First-principles data

Calculations on rock-salt niobium carbide [Fm-3m] with DFT-LDA yield a D(E) averaged from about 0.2 eV below to about 0.2 eV above EF of 0.357 states/eV per atom and an average vF of 8.247 10⁵ m/s.
Calculations on Ti2NbVN4 [Cmmm] with AM05 yield a D(E) averaged from about 0.2 eV below to about 0.2 eV above EF of 0.503 states/eV per atom.
Calculations on NaZnSb (sodium zinc antimonide) [P4/nmm] with GGA-PBEsol yield a D(E) averaged from about 0.2 eV below to about 0.2 eV above EF of 0.106 states/eV per atom, a ħω_p (directional average) of 1.761 eV, a free-carrier plasma energy in the ab plane of 2.125 eV, a Drude plasma energy ħω_p along the c axis of 0.524 eV, a ρ0λ averaged over transport directions of 85.20 10⁻¹⁶ Ω m² and a ρ0λ within the basal plane of 61.16 10⁻¹⁶ Ω m².
With DFT-LDA, we obtain for WC-type tantalum nitride ([0001] axis strained uniaxially by +1.5%) a D(E) averaged from about 0.2 eV below to about 0.2 eV above EF of 0.035 states/eV per atom, a ΔE vs. the undeformed cell of 5.872 meV per atom and a uniaxial stress (tension positive) of 11.91 GPa.
Calculations on Ag2Mo [Immm] with MS2 yield a D(E) averaged from about 0.2 eV below to about 0.2 eV above EF of 0.711 states/eV per atom, an average vF of 3.764 10⁵ m/s, a spin polarization near the Fermi level of 14.43 % and a max. atomic spin moment ms of 0.630 μB.
Calculations on yuanjiangite (SnAu) with GGA-PBEsol yield a D(E) averaged from about 0.2 eV below to about 0.2 eV above EF of 0.326 states/eV per atom, an average vF of 11.49 10⁵ m/s, a ħω_p (directional average) of 7.354 eV, a free-carrier plasma energy in the ab plane of 7.592 eV, a Drude plasma energy ħω_p along the c axis of 6.853 eV and a ρ0λ averaged over transport directions of 10.93 10⁻¹⁶ Ω m².
With PBE+D2, we obtain for Nb2CuRu [P4/mmm] a D(E) averaged from about 0.2 eV below to about 0.2 eV above EF of 0.791 states/eV per atom and an average vF of 3.317 10⁵ m/s.
Calculations on α-tin [Fd-3m] (external pressure of 1 GPa) with GGA-PBE yield a D(E) averaged from about 0.2 eV below to about 0.2 eV above EF of 0.073 states/eV per atom.
With GGA-PBE, we obtain for ordered Ta0.5Nb0.5 [Pm-3m] (using the TaMo cell parameters) a D(E) averaged from about 0.2 eV below to about 0.2 eV above EF of 1.381 states/eV per atom, an average vF of 5.656 10⁵ m/s, a ħω_p (directional average) of 9.589 eV and a ρ0λ averaged over transport directions of 3.826 10⁻¹⁶ Ω m².
With r2SCAN meta-GGA, we obtain for Ta (tantalum) [Im-3m] (biaxially strained by -0.75% in the (001) plane) a D(E) averaged from about 0.2 eV below to about 0.2 eV above EF of 1.248 states/eV per atom, an average vF of 6.224 10⁵ m/s, a ħω_p (directional average) of 8.912 eV, a free-carrier plasma energy in the ab plane of 8.974 eV, a Drude plasma energy ħω_p along the c axis of 8.787 eV and a ρ0λ averaged over transport directions of 4.305 10⁻¹⁶ Ω m². Experiment gives unstrained Ta (Im-3m) a plasma energy of 7.2 eV (295 K, Drude fit) and a plasma energy of 6.2 eV.
With r2SCAN meta-GGA, we obtain for TiTaAl2 [P4/mmm] a D(E) averaged from about 0.2 eV below to about 0.2 eV above EF of 0.598 states/eV per atom.
Calculations on SrPd [Cmcm] (on the lattice of LaPd) with WC yield a D(E) averaged from about 0.2 eV below to about 0.2 eV above EF of 0.225 states/eV per atom and an average vF of 3.230 10⁵ m/s.
With GGA-PBE, we obtain for L12 trinickel silicide (external pressure of 1.5 GPa) (remark: doubtful) a D(E) averaged from about 0.2 eV below to about 0.2 eV above EF of 0.458 states/eV per atom.
With r2SCAN meta-GGA, we obtain for RuNbSi [F-43m] a D(E) averaged from about 0.2 eV below to about 0.2 eV above EF of 1.173 states/eV per atom, an average vF of 3.232 10⁵ m/s, a G_Hill of 55.80 GPa, an aggregate Young's modulus Y (VRH) of 152.8 GPa, a C11 of 250.0 GPa and a C12 of 167.8 GPa.
Calculations on InSe (indium monoselenide) [Fm-3m] (using the InTe cell parameters) with PW91 yield a D(E) averaged from about 0.2 eV below to about 0.2 eV above EF of 0.604 states/eV per atom and an average vF of 7.000 10⁵ m/s.
Calculations on VTiC2 [P4/mmm] (using the TiNbC2 cell parameters) with DFT-LDA yield a D(E) averaged from about 0.2 eV below to about 0.2 eV above EF of 0.482 states/eV per atom and an average vF of 3.935 10⁵ m/s.
Calculations on Ni2CaSi2 [I4/mmm] with PBE+SOC yield a D(E) averaged from about 0.2 eV below to about 0.2 eV above EF of 0.583 states/eV per atom.
Calculations on YSi2 (yttrium disilicide) [P6/mmm] (using the YGa2 cell parameters) with DFT-LDA yield a D(E) averaged from about 0.2 eV below to about 0.2 eV above EF of 0.624 states/eV per atom and an average vF of 6.734 10⁵ m/s.
With r2SCAN meta-GGA, we obtain for α-aluminum a D(E) averaged from about 0.2 eV below to about 0.2 eV above EF of 0.349 states/eV per atom, an average vF of 15.40 10⁵ m/s, a ħω_p (directional average) of 12.36 eV and a ρ0λ averaged over transport directions of 5.327 10⁻¹⁶ Ω m². When it is measured, the plasma energy is 14.8 eV and the product of resistivity and mean free path is 7.6 10⁻¹⁶ Ω m² (single crystal, by Fuchs' model, residual resistivity against thickness).
With LAK, we obtain for AlNaGe [P4/nmm] (remark: doubtful) a D(E) averaged from about 0.2 eV below to about 0.2 eV above EF of 0.088 states/eV per atom.
Calculations on Li2RhGa [F-43m] with DFT-LDA yield a D(E) averaged from about 0.2 eV below to about 0.2 eV above EF of 0.321 states/eV per atom and an average vF of 7.923 10⁵ m/s.
Calculations on TiGe [P63/mmc] with SCAN yield a D(E) averaged from about 0.2 eV below to about 0.2 eV above EF of 0.278 states/eV per atom.
Calculations on alpha-hafnium with GGA-PBE yield a D(E) averaged from about 0.2 eV below to about 0.2 eV above EF of 0.791 states/eV per atom and an average vF of 4.003 10⁵ m/s.
Calculations on LaAl2Ga2 [P-3m1] with WC yield a D(E) averaged from about 0.2 eV below to about 0.2 eV above EF of 0.466 states/eV per atom.
Calculations on W (tungsten) [Im-3m] with GGA-PBE yield a D(E) averaged from about 0.2 eV below to about 0.2 eV above EF of 0.446 states/eV per atom, an average vF of 8.023 10⁵ m/s, a ħω_p (directional average) of 7.678 eV and a ρ0λ averaged over transport directions of 8.276 10⁻¹⁶ Ω m². When it is measured, the plasma energy is 6.4 eV. When W (Im-3m) is measured, the product of resistivity and mean free path is 10.1 10⁻¹⁶ Ω m² (film, by Fuchs' model, Fuchs-Sondheimer fit of resistivity against thickness).
With GGA-PBE, we obtain for B2 ScAg [Pm-3m] a D(E) averaged from about 0.2 eV below to about 0.2 eV above EF of 0.870 states/eV per atom and an average vF of 4.298 10⁵ m/s.
With GGA-PBE, we obtain for InAg [P-6m2] a D(E) averaged from about 0.2 eV below to about 0.2 eV above EF of 0.267 states/eV per atom, an average vF of 11.69 10⁵ m/s, a ħω_p (directional average) of 7.505 eV, a free-carrier plasma energy in the ab plane of 7.552 eV, a Drude plasma energy ħω_p along the c axis of 7.411 eV and a ρ0λ averaged over transport directions of 11.30 10⁻¹⁶ Ω m².
With WC, we obtain for Ti2TaC3 [P-3m1] a D(E) averaged from about 0.2 eV below to about 0.2 eV above EF of 0.258 states/eV per atom.
Calculations on TaWTiC [P-6m2] with r2SCAN meta-GGA yield a D(E) averaged from about 0.2 eV below to about 0.2 eV above EF of 0.754 states/eV per atom.
Calculations on Cu2LuSi2 [I4/mmm] with r2SCAN meta-GGA yield a D(E) averaged from about 0.2 eV below to about 0.2 eV above EF of 0.188 states/eV per atom.
Calculations on Cu (copper) [Fm-3m] with GGA-PBE yield a D(E) averaged from about 0.2 eV below to about 0.2 eV above EF of 0.304 states/eV per atom, an average vF of 10.91 10⁵ m/s, a ħω_p (directional average) of 8.932 eV and a ρ0λ averaged over transport directions of 6.766 10⁻¹⁶ Ω m². When it is measured, the plasma energy is 9.04 eV (unscreened Drude value).
Calculations on WC-type hafnium monosulfide with revTPSS yield a D(E) averaged from about 0.2 eV below to about 0.2 eV above EF of 0.066 states/eV per atom.